Computed values

[HSE06+D3] monoclinic Al2SeSCl2 (space group Pm), +2.4% [010] uniaxial strain, lateral dimensions fixed: E_onset (α = 10 μm⁻¹) = 5.303 eV, reflectivity R(λ = 589 nm) = 10.50 %, index of refraction n for 589 nm light = 1.959, extinction coefficient at 589 nm = 0.000, index of refraction n for 193 nm light = 2.811, extinction coefficient at 193 nm = 0.569
[HSE06] Pu3Al (space group P4mm): DOS near EF (about ±0.4 eV) = 0.654 states/eV per atom, maximum site-projected spin moment = 4.274 Bohr magnetons
[r2SCAN] tetragonal GaAl4N2As3 (space group I-4m2): average volume per atom = 16.8 Å³ per atom
[r2SCAN+D3(BJ)] monoclinic H3PO4 (space group Cm): average volume per atom = 8.7 Å³ per atom; vs measured: H3PO4 (P212121): volume = 8.72 Å³/atom (295 K, diffraction)
[optPBE-vdW] orthorhombic Ca3Y (space group Cmmm): average volume per atom = 38.1 Å³ per atom
[HSEsol+SOC] trigonal Ru2IrO6 (space group P-3m1), ε_biax = +0.8% in the (0001) plane: calculated bandgap = 0.00 eV
[G0W0+BSE] rhombohedral MgLa2TiO6 (space group R-3) (remark: doubtful): binding energy of the lowest zero-momentum exciton = 0.721 eV, first bright exciton energy EX = 5.152 eV, n(589 nm) with excitonic effects = 2.191
[r2SCAN] tetragonal ordered Sn0.5Ge3.5C (space group I-4m2): DOS near EF (about ±0.2 eV) = 0.167 states/eV per atom
[GW (G0W0@r2SCAN)] AuCl3 (space group P21/c): E_onset (α = 10 μm⁻¹) = 3.511 eV, reflectivity R(λ = 589 nm) = 13.92 %, index of refraction n for 589 nm light = 2.190, extinction coefficient at 589 nm = 0.000, index of refraction n for 193 nm light = 1.566, extinction coefficient at 193 nm = 1.266
[rev-vdW-DF2] tetragonal SrCaHf2O6 (space group P4/mmm), lattice parameters set to SrPbHf2O6 values: calculated bandgap = 3.71 eV
[r2SCAN] rhombohedral ZrSi7C3Ge5 (space group R3m): ρ = 4.014 g/cm^3, mean NN distance = 2.137 Å, unit-cell parameter a = 3.667 Å, lattice parameter c = 73.22 Å, average of the 3 shortest interatomic distances from the Zr site = 2.199 Å
[r2SCAN+rVV10] trigonal Hf2SnSSe5 (space group P3m1), under biaxial strain of +2% in the (0001) plane, other dimensions fixed: directional harmonic mean hole mass ⟨1/mh*⟩⁻¹ = 0.310 m0
[PET-OMAD-S (machine-learned potential)] Ge2SnSiP4 (space group I-4) (remark: without LO-TO splitting): maximum zone-center phonon frequency (no LO-TO splitting) = 445 cm^-1
[HSE06] Cu6SnMoS8 (space group F-43m), at 4 GPa: effective mass of electrons = 2.09 m0
[AM05] trigonal CsK2Cl3 (space group P-3m1): modulus of rigidity (Hill average) = 7.80 GPa, VRH Young's modulus = 19.75 GPa, stiffness matrix element C11 = 23.19 GPa, stiffness matrix element C12 = 8.04 GPa, stiffness matrix element C13 = 10.34 GPa
[PBEsol] VPd5Te (space group P4/mmm), +0.75% uniaxial strain along [001]: average lateral strain = -0.287 %